TiVTa6 [P4/mmm] by PBEsol -> elastic constant C33 255.7 GPa, elastic constant C44 53.43 GPa, Poisson's ratio (Hill average) 0.372, longitudinal speed of sound in a polycrystal 4.246 km/s, transverse speed of sound in a polycrystal 1.914 km/s, elastic Debye temperature 250.1 K
HfTiSn2 [P4/mmm] by optB88-vdW -> volume 21.5 Å³ per atom
Al2Ga2ScN5 [R3m], +0.5% biaxial strain parallel to (0001) by PBEsol (remark: without LO-TO splitting) -> highest zone-center phonon frequency 778 cm⁻¹
1T-PtS2 [P-3m1], -3% biaxial strain parallel to (10-10) by HSE06+D3 -> volume 17.8 Å³ per atom [experimental value: unstrained PtS2 (P-3m1): volume = 18.26 Å³/atom (diffraction)]
ZnAg2SiSSe3 [Cm], -1.6% biaxial strain parallel to (100) by r2SCAN -> lowest optical phonon at the zone centre (negative if imaginary) 39.03 cm⁻¹
Au2RbCs3P2 [Pm] by PBEsol (remark: without LO-TO splitting) -> highest zone-center phonon frequency 303 cm⁻¹
La10MgCd [I4/mmm] by PBEsol -> formation energy -0.06 eV per atom
Al2Co2Si [P-3m1] by MS2 -> calculated band gap 0.00 eV
Y4S2TeSeH4 [C2/m] by HSE06 -> calculated band gap 2.72 eV
HgAg2LaSi [I4mm] by HSE06 -> lowest optical phonon at the zone centre (negative if imaginary) 56.79 cm⁻¹
Hg2SnPbP4 [I-4] by HSE06 -> calculated band gap 0.00 eV
MoTiC [Pmn2_1] by PBEsol -> density of states within about 0.2 eV of the Fermi level 0.381 states/eV per atom, shear modulus (Hill average) 125.2 GPa, Young's modulus (Hill average) 321.0 GPa, Drude plasma energy (mean over directions) 1.902 eV, resistivity times mean free path, ρλ (mean over directions) 38.07 10⁻¹⁶ Ω m², Poisson's ratio (Hill average) 0.282
AlCl3 [R-3] by CHGNet 0.3.0+D3(BJ) (machine-learned potential) (remark: without LO-TO splitting) -> highest zone-center phonon frequency 332 cm⁻¹
FeKCsGeTe4 [I222] by r2SCAN -> mean distance from Cs to its 10 nearest neighbours 3.781 Å
HfNbCN [R3m] by PBEsol -> volume 11.3 Å³ per atom
Ir2Zr2Ca [I4/mmm], +3% biaxial strain parallel to (001) by rev-vdW-DF2 -> volume 23.1 Å³ per atom